Within r2SCAN meta-GGA, ordered Cs0.5Rb0.5NaS (P4mm, No. 99) is found to have an E_f of -1.29 eV/atom.
ordered In0.5Ga0.5P0.5Sb0.5 (Pmm2, No. 25) ((100)-plane biaxial strain: +1%) was studied in HSE12, where its theoretical bandgap equals 0.42 eV.
Within r2SCAN meta-GGA, TaTiMoRh (P4mm, No. 99) is found to have a D_calc of 11.27 g/cm^3, an average nearest-neighbor distance ⟨d_NN⟩ of 2.722 Å, a unit-cell parameter a of 3.168 Å, a lattice parameter c of 6.278 Å and a mean distance d_avg of the 14 nearest atoms from the Ti site of 2.912 Å.
YCd2SbO6 (R3, No. 146) (shear strain of +2.25% between the [0001] and [11-20] directions) was studied in MACE-MPA-0 (machine-learned potential) (remark: without LO-TO splitting), where its highest Γ-point phonon frequency equals 670 1/cm.
Within DFT-LDA, Sn2PtTe6 (P-3m1) (remark: doubtful) is found to have a N(E) within ~0.2 eV of E_F of 0.580 states/eV per atom.
BiSbOS2 (P4/nmm, No. 129) ((001)-plane biaxial strain: +3%) was studied in TASK, where its theoretical bandgap equals 0.77 eV.
Within vdW-DF2, VTaC (P21/m, No. 11) is found to have a N(E) within ~0.2 eV of E_F of 0.430 states/eV per atom.
Y2CBr2 (R-3m, No. 166) was studied in r2SCAN+D3(BJ) (remark: without LO-TO splitting), where its highest Γ-point phonon frequency equals 516 1/cm.
Within PET-OMat-S (machine-learned potential), Li2PbGeSe4 (I-42m, No. 121) is found to have an E_f of -0.74 eV/atom.
Within DD-RSH-CAM, FrK2F3 (P-3m1, No. 164) (+1.2% [0001] uniaxial strain) (remark: doubtful: the differences between the cells may be largely numerical noise or rounding) is found to have a theoretical minimum vertical band gap of 11.02 eV.
Within r2SCAN meta-GGA, Ta4W (R-3m, No. 166) (-1.5% [11-20] uniaxial strain) is found to have a mean lateral strain ε_lat of 0.546 %.
Within MS2, BaGa3Al (I4mm, No. 107) is found to have an E_f of -0.42 eV/atom.
ScTiCo2 (Cmmm, No. 65) was studied in PET-OMat-S (machine-learned potential), where its average volume per atom equals 14.2 Å^3/atom.
ScMgPt2Al (I-4m2, No. 119) was studied in optPBE-vdW, where its wavenumber of the lowest-lying optical phonon at the Brillouin zone centre (negative if imaginary) equals 82.42 1/cm.
Within HSE06 hybrid DFT, Ti2Cr (Cmcm, No. 63) ((001)-plane biaxial strain: -0.5%) is found to have a theoretical bandgap of 0.00 eV.
Within OFR2, LiGeP (R3m, No. 160) is found to have an average volume per atom of 18.5 Å^3/atom.
When SbSBr (Pnma) is measured, the volume is 26.01 Å³/atom (diffraction). Within rVV10, SbSBr (C2/m) is found to have an average volume per atom of 27.8 Å^3/atom.
Within rVV10, TlCl2Br (Cm) (remark: without LO-TO splitting) is found to have a highest Γ-point phonon frequency of 222 1/cm.
Within r2SCAN+D3(BJ)-ATM, Fr2AgGaF6 (Fm-3m, No. 225) is found to have a CBM effective mass of 0.42 m₀.
Sc2Pd3In2 (R-3m, No. 166) was studied in r2SCAN+SOC, where its E_f equals -0.80 eV/atom.
Hf2Pt2ZnHg (C2/m) was studied in HSE06 hybrid DFT, where its bulk elastic modulus equals 166 GPa.
MnCu2Ga (Fm-3m, No. 225) was studied in r2SCAN meta-GGA, where its net magnetization equals 0.98 μB per atom.
NaIn2GaCl4 (P2/m) was studied in MACE-MPA-0 (machine-learned potential), where its G_VRH equals 6.90 GPa, its Young's modulus E in the Hill approximation equals 18.41 GPa, its Poisson's ratio (Voigt–Reuss–Hill average) equals 0.334, its longitudinal sound velocity v_l (polycrystalline) equals 2.941 km s⁻¹, its v_t (polycrystal) equals 1.469 km s⁻¹ and its Debye temperature from elastic constants equals 157.7 K.
CsInBr2 (R-3m, No. 166) ((0001) plane strained biaxially by +2.25%, remaining dimensions unchanged) was studied in r2SCAN meta-GGA, where its average nearest-neighbor distance ⟨d_NN⟩ equals 3.485 Å, its shortest bond length from In to its first coordination sphere equals 3.426 Å and its longest In bond length in the first coordination shell equals 3.426 Å.
Within MACE-MPA-0 (machine-learned potential), Zn2Hf2SO5 (P1, No. 1) is found to have a Debye temperature from elastic constants of 394.6 K.
Y3AlGeO8 (Cm, No. 8) was studied in MACE-MPA-0+D3(BJ) (machine-learned potential), where its average volume per atom equals 13.1 Å^3/atom.
In experiments on unstrained MgTe (P63mc), the volume is 33.00 Å³/atom (diffraction). B3 MgTe (-1% [110] uniaxial strain) was studied in PET-OMAD-S (machine-learned potential), where its average volume per atom equals 33.3 Å^3/atom.
Within optB86b-vdW, BiGeTe2 (R-3m, No. 166) is found to have an E_f of -0.08 eV/atom.
In experiments on Sb2AsS2 (C2/m) at ambient pressure, the volume is 24.04 Å³/atom (diffraction). Within SCAN+rVV10, Sb2AsS2 (C2/m, No. 12) (under an applied pressure of 3 GPa) is found to have an average volume per atom of 22.7 Å^3/atom.
Within DFT (PBEsol), CaCu2As2 (P-3m1, No. 164) is found to have an E_f of -0.42 eV/atom.
ordered In0.6Al0.4P0.8Sb0.2 (Imm2, No. 44) (+0.8% [100] uniaxial strain) was studied in HSE06 hybrid DFT, where its theoretical bandgap equals 1.25 eV.
Within PET-OMAD-S (machine-learned potential), Mg3Ge2CN6 (C2/m, No. 12) is found to have an average volume per atom of 12.1 Å^3/atom.